zircon-type hafnium(IV) silicate, under biaxial strain of +1% in the (001) plane; DFT (r2SCAN); average volume per atom 10.8 A^3/atom; vs observed: unstrained HfSiO4 (I41/amd): volume 10.73 Å³/atom (diffraction)
Al4GaP5 (space group I-4); DFT-PBEsol; lowest zone-centre optic mode frequency (negative when imaginary) 131.5 cm⁻¹
SbNO (space group I2_12_12_1), uniaxial ε_[001] = -4.5%, ε⊥ = 0; DFT (r2SCAN); theoretical electronic band gap 1.56 eV
molybdic oxide (space group Cmcm), under uniaxial strain of +1% in the [100] direction; rev-vdW-DF2; average volume per atom 12.8 A^3/atom; vs observed: unstrained MoO3 (Pnma): volume 12.69 Å³/atom (diffraction)
ZrTiSe2Te2 (space group P3m1), at 3 gigapascals; TM; average DOS within approximately ±0.2 eV of the Fermi level 0.339 states/eV per atom
Ti3GaC (space group Pm-3m), under biaxial strain of -1.5% in the (001) plane; HSEsol+SOC; average DOS within approximately ±0.2 eV of the Fermi level 0.425 states/eV per atom; E_strain 8.698 meV/atom; avg. in-plane stress (+ = tension) -6.965 GPa
CsRbSb2O5 (space group P1), constrained to the CsRbBi2O5 lattice; WC (remark: doubtful); hole eff. mass (directional harmonic avg.) 3.606 m_e
Zr2Fe8SiGe3 (space group Amm2), alternating spin-up and spin-down (100) planes; HISS; average DOS within approximately ±0.4 eV of the Fermi level 0.315 states/eV per atom; maximum spin magnetic moment on a single atom 3.032 Bohr magnetons; ΔE relative to the FM-initialized calculation 23.28 meV per Fe atom
Mg8SSe7 (space group P3m1); DFT (LDA); theoretical electronic band gap 2.49 eV
Hf3RuC2N2 (space group R-3m); RPA@r2SCAN; formation enthalpy -1.01 eV atom⁻¹
copper aluminium ditelluride (space group I-42d), under biaxial strain of -3% in the (001) plane; hybrid DFT (HSE06); ε⊥ (normal to the (001) plane) 3.108 %
NbSn2 (space group Fddd), (001) biaxial strain, ε∥ = +1.6%, ε⊥ = 0; DFT (r2SCAN); average DOS within approximately ±0.4 eV of the Fermi level 0.511 states/eV per atom; E_strain 8.206 meV/atom; avg. in-plane stress (+ = tension) 3.677 GPa
CsSmO2 (space group R-3m); DFT (r2SCAN) (remark: doubtful: it includes the strain energy of another functional's geometry); formation enthalpy -2.64 eV atom⁻¹
Nb2Co2GeSi (space group Pmc2_1); OFR2 (remark: doubtful: it includes the strain energy of another functional's geometry); formation enthalpy -0.61 eV atom⁻¹
Pt2Co3 (space group P-3m1); BLYP; magnetic moment per atom 1.31 μB per atom
FeCo4Mn (space group P6/mmm); rVV10; formation enthalpy 0.18 eV atom⁻¹
TaCoNiGa (space group P-42m); PET-OMat-S (machine-learned potential); isotropic shear modulus μ (Hill approximation) 43.47 GPa; E_Hill 121.5 GPa; max. Γ phonon freq. (computed cell) 230.8 cm⁻¹; relative energy E_rel (reference: F-43m ordering) -11.00 meV/atom; isotropic Poisson ratio (VRH) 0.398; longitudinal sound velocity vl (polycrystalline) 4.707 km s⁻¹
Mo2Al3 (space group I4/mmm), under biaxial strain of -1.2% in the (001) plane; DFT-PBEsol; average volume per atom 14.9 A^3/atom
BaTiS4 (space group C2/c), -2% biaxial strain in the (100) plane; DFT (r2SCAN); lattice parameter a 7.143 Å; length of lattice vector b 16.48 Å; cell length c 5.585 Å; D_calc 3.183 g/cm³; nearest-neighbor distance averaged over all atoms 2.325 Å; distance from sulfur to the closest atom in its first coordination shell 2.061 Å
NiCoGe (space group I4mm); DFT-PBEsol (remark: doubtful); magnetic moment per atom 0.11 μB per atom
P8TeSe11 (space group P1); rev-vdW-DF2; formation enthalpy -0.01 eV atom⁻¹
Mn2FePd6 (space group Fmmm); DFT (r2SCAN) (remark: not the ground state); magnetic moment per atom 1.48 μB per atom
n-butane (C4H10), under biaxial strain of -3.6% in the (001) plane; rVV10 (remark: doubtful: two programs disagree under rVV10); average volume per atom 6.9 A^3/atom
Ir3Rh3Al2 (space group Pmmm); hybrid DFT (HSE06); average DOS within approximately ±0.2 eV of the Fermi level 0.598 states/eV per atom
HfTi2Te6 (space group P-31m), under biaxial strain of +2.4% in the (0001) plane; HSE06+D3(BJ); theoretical electronic band gap 0.00 eV
Li2SiSe2S (space group Cmc2_1); MACE-MPA-0 (machine-learned potential) (remark: without LO-TO splitting); highest Γ-point phonon frequency 449 cm⁻¹
NaZnSb (space group P4/nmm), -1.5% biaxial strain in the (001) plane; DFT (r2SCAN); lattice parameter a 4.355 Å; cell length c 7.513 Å; D_calc 4.897 g/cm³; nearest-neighbor distance averaged over all atoms 2.903 Å; distance from antimony to the closest atom in its first coordination shell 2.748 Å; longest center-to-vertex distance in the Sb coordination polyhedron 2.748 Å; vs observed: unstrained NaZnSb (P4/nmm): a = 4.44, c = 7.49 Å (diffraction)
americium(III) oxychloride (space group P4/nmm), under uniaxial strain of +1.5% in the [110] direction; hybrid DFT (HSE06); maximum spin magnetic moment on a single atom 5.433 Bohr magnetons
C5H12N2S (space group P2_1/c), at 1 gigapascals; HSE06+D3(BJ); theoretical minimum direct band gap 5.180 eV; hole eff. mass (directional harmonic avg.) 3.201 m_e
Zr2Ir2Al3Ga (space group Cm), under biaxial strain of +3% in the (010) plane; PET-OMat-S (machine-learned potential); average volume per atom 17.6 A^3/atom
C12H16Cl2AuN4O2 (space group P-1); HSE06+D3(BJ) (remark: doubtful: a missing or small moment may come from starting with too little spin, or none); average DOS within approximately ±0.4 eV of the Fermi level 0.066 states/eV per atom
Ag2CdSiSe4 (space group I-42m); PET-MAD-S 1.6 (machine-learned potential); formation enthalpy -0.44 eV atom⁻¹